First-principles data

Ge$_2$Sb$_4$SeTe$_7$ (space group Cm) / rVV10 / V/N: 32.1 Å³/atom
TiTa2Al9 (space group Fmmm), +0.5% biaxial strain in the (001) plane / PBEsol / lowest ω$_{opt}$(Γ) (< 0 if imaginary): 99.14 cm^-1
strontium aluminum zirconium oxide (SrAl$_2$ZrO$_6$) (space group I$\bar{4}$2m) / PBE+U / reciprocal of the direction-averaged inverse hole effective mass: 0.988 m_0
InB$_7$N$_8$ (space group Cmm2), at p = 4 GPa / rev-vdW-DF2 (remark: doubtful) / reciprocal of the direction-averaged inverse hole effective mass: 0.705 m_0
titanium bismuth aluminum oxide (TiBiAl$_2$O$_6$) (space group R3) / HSEsol / calculated band gap: 0.00 eV
L12 PdNi$_3$ / EAM (force field) / Voigt–Reuss–Hill shear modulus: 62.60 GPa / Young's modulus (Voigt–Reuss–Hill average): 165.8 GPa / second-order elastic constant C$_{11}$: 204.1 GPa / second-order elastic constant C$_{12}$: 133.6 GPa / second-order elastic constant C$_{44}$: 91.95 GPa / isotropic Poisson ratio (VRH): 0.324
strontium hafnium titanium oxide (Sr$_2$HfTiO$_6$) (space group I4/m), biaxially strained by +1% in the (110) plane / MACE-MPA-0 (machine-learned potential) / energy relative to the unstrained structure: 2.775 meV per atom / mean in-plane stress (negative in compression): 3.334 GPa
manganese phosphorus trisulfide (space group C2/m) / PBE / largest single-site spin moment (m$_{max}$): 4.131 μ_B; vs experiment: ordered moment 4.43 μB (monoclinic layered, antiferromagnetic, for Mn, neutron powder diffraction)